DFT (PBEsol) run on rhombohedral SrNiAuCd [No. 160], +1.5% biaxial strain in the (11-20) plane finished: lowest optical phonon frequency at Γ (imaginary shown as negative) = 68.32 cm⁻¹
DFT (PBEsol) run on hexagonal SrAgAs [No. 194] finished: elastic stiffness c44 = 30.51 GPa, Hill-averaged Poisson ratio = 0.240, polycrystalline P-wave velocity = 4.084 km s⁻¹, polycrystalline transverse sound velocity = 2.387 km s⁻¹, θ_D^el = 272.7 K [expt.: Debye temperature = 220 K (single crystal, calorimetric, low-temperature Cp/T fit with T^3 and T^5 terms)]
r2SCAN meta-GGA run on monoclinic RhCuTe4 [No. 10], at 2 GPa finished: lowest optical phonon frequency at Γ (imaginary shown as negative) = 66.10 cm⁻¹
DFT (PBEsol) run on orthorhombic B3N2P [No. 44], +2.4% biaxial strain in the (100) plane finished: distance from phosphorus to the furthest atom in its first coordination sphere = 1.957 Å, strain perpendicular to the (100) plane = -0.610 %
DFT (PBEsol) run on rhombohedral Sc2SiTe [No. 166], -1% biaxial strain in the (10-10) plane (remark: without LO-TO splitting) finished: top zone-centre optical mode = 326 cm⁻¹
DFT (PBEsol) run on tetragonal CuCd2GaTe4 [No. 121] finished: ΔH_f = -0.29 eV per atom
PET-MAD-S 1.6 (machine-learned potential) run on cubic LiZrIrSn [No. 216] finished: Voigt–Reuss–Hill shear modulus = 54.75 GPa, Young's modulus E in the Hill approximation = 144.2 GPa, elastic stiffness c11 = 175.0 GPa, elastic stiffness c12 = 109.4 GPa, elastic stiffness c44 = 77.24 GPa, Hill-averaged Poisson ratio = 0.317
HSE06 hybrid DFT run on tetragonal MgTiGa2 [No. 123], +0.8% uniaxial strain along [001] finished: calculated E_gap = 0.00 eV
mBEEF run on cubic Mg2GeSe4 [No. 227], at 1.5 GPa finished: calculated E_gap = 0.00 eV [expt.: Mg2GeSe4 (orthorhombic, Pnma) at ambient pressure: band gap = 2.02 eV (single crystal)]
rVV10 run on rhombohedral Sn2Cd2SeTe3 [No. 160] finished: atomic volume = 30.1 Å3/atom
r2SCAN+D3(BJ) run on rhombohedral Bi3AsSe6 [No. 160], +2% biaxial strain in the (0001) plane, other dimensions held finished: energy difference ΔE with respect to the unstrained lattice = 7.555 meV per atom, mean in-plane stress σ_∥ (positive = tensile) = 2.123 GPa
HSE06 hybrid DFT run on orthorhombic Gd3Pd2Rh4In3 [No. 44] finished: ΔH_f = -0.86 eV per atom
r2SCAN meta-GGA run on tetragonal Sr2FeO2F2 [No. 139], -2.4% uniaxial strain along [110] (remark: doubtful: two programs disagree under PBEsol) finished: lattice parameter c = 12.97 Å, distance from fluorine to the furthest atom in its first coordination sphere = 2.839 Å
SCAN+rVV10 run on rhombohedral ordered Mg0.5Zn0.5Se [No. 166] finished: atomic volume = 19.4 Å3/atom
DFT (PBEsol) run on wurtzite boron arsenide [No. 186], -0.5% biaxial strain in the (10-10) plane finished: energy difference ΔE with respect to the unstrained lattice = 0.824 meV per atom, mean in-plane stress σ_∥ (positive = tensile) = -1.892 GPa
DFT (PBEsol) run on monoclinic CsRbLi4Cl6 [No. 12] finished: CBM effective mass = 0.43 m₀
DD-r2SCANH+SOC run on monoclinic Ga2Te2S [No. 9] finished: calculated E_gap = 2.30 eV
r2SCAN meta-GGA run on Nb6TaZn [I4/mmm] (remark: doubtful) finished: intrinsic resistivity at 300 K = 76.6 micro-ohm cm
HSE06 hybrid DFT run on rock-salt aluminum phosphide finished: atomic volume = 15.9 Å3/atom
optPBE-vdW run on monoclinic YLuCu2Te4 [No. 10] finished: ΔH_f = -0.87 eV per atom
r2SCAN meta-GGA run on tetragonal CoIrPt8 [No. 83] finished: magnetic moment per atom = 0.39 Bohr magnetons per atom
DFT (PBEsol) run on monoclinic K2ZrClI3Br2 [No. 8] finished: atomic volume = 35.7 Å3/atom
SevenNet-0 (machine-learned potential) run on Ag3NbS2TeSe [Cm], +2% biaxial strain in the (001) plane finished: energy difference ΔE with respect to the unstrained lattice = 2.553 meV per atom, mean in-plane stress σ_∥ (positive = tensile) = 0.659 GPa
r2SCAN+D3(BJ)-ATM run on trigonal YAgSe2 [No. 164] finished: atomic volume = 23.8 Å3/atom
MACE-MPA-0 (machine-learned potential) run on trigonal Ta2WSiC4 [No. 156], -1.6% biaxial strain in the (0001) plane finished: lowest optical phonon frequency at Γ (imaginary shown as negative) = 35.08 cm⁻¹
Tersoff (force field) run on zinc-blende Si0.5Ge0.5, +1% biaxial strain in the (111) plane finished: energy difference ΔE with respect to the unstrained lattice = 2.625 meV per atom, mean in-plane stress σ_∥ (positive = tensile) = 1.948 GPa
HSE06+BSE run on β-cristobalite silica [No. 122] finished: binding energy of the lowest Q = 0 exciton = 1.313 eV, refractive index n at 589 nm with electron-hole interaction = 1.535 [expt.: SiO2 (amorphous): refractive index = 1.458 (fibre core); SiO2 (α-quartz, P3121): exciton binding energy = 0.6 eV (single crystal, approximate, absorption edge minus first exciton peak)]
PBE0-1/3 run on Cu2SiS3 [Cmc21] finished: lowest optical phonon frequency at Γ (imaginary shown as negative) = 64.87 cm⁻¹
optB88-vdW run on rhombohedral InCuOS [No. 166] (remark: doubtful: it includes the strain energy of another functional's geometry) finished: ΔH_f = -0.90 eV per atom
HSE12s run on tetragonal CaScS2 [No. 123], on the lattice of CaYS2 finished: calculated E_gap = 0.00 eV
HSE06 hybrid DFT run on AgCd2AlTe4 [I-42m] finished: calculated smallest direct gap = 1.761 eV
MACE-MPA-0 (machine-learned potential) run on SnZn4Te5 [P3m1] finished: ΔH_f = -0.40 eV per atom